Simulation summary

With LDA+U, we obtain for MgGdPtGe2 (I-4m2, no. 119) a net moment of 1.41 μB per atom. With SOGGA11, we obtain for magnesium telluride (F-43m, no. 216) a theoretical smallest direct gap of 3.195 eV. In experiments on it, the band gap is 3.4 eV (zincblende, direct, low temperature). Calculations on B19 TiPt (Pmma, no. 51) (+4.5% [001] uniaxial strain) with LAK yield a volume of 16.2 Å³ per atom. In experiments on unstrained TiPt (Pm-3m), the volume is 16.26 Å³/atom (diffraction). Calculations on Cu10AgAu (C2/m, no. 12) with N12 yield a theoretical band gap of 0.00 eV. Calculations on Cd3Hg2Se5 (R3m) (+1% biaxial strain in the (10-10) plane, other dimensions held) with PET-OMat-S (machine-learned potential) (remark: without LO-TO splitting) yield a top optical phonon of 173 cm⁻¹. With LDA, we obtain for MgAg2GeS4 (P-42m, no. 111) (remark: doubtful) a hole mass (harmonic mean over directions) of 0.409 m_e. Calculations on AgNaSn2Br6 (R3) with PBEsol yield a theoretical band gap of 2.04 eV. Calculations on Mo2TiSe6 (C2/m) with r2SCAN+rVV10 (remark: without LO-TO splitting) yield a top optical phonon of 333 cm⁻¹.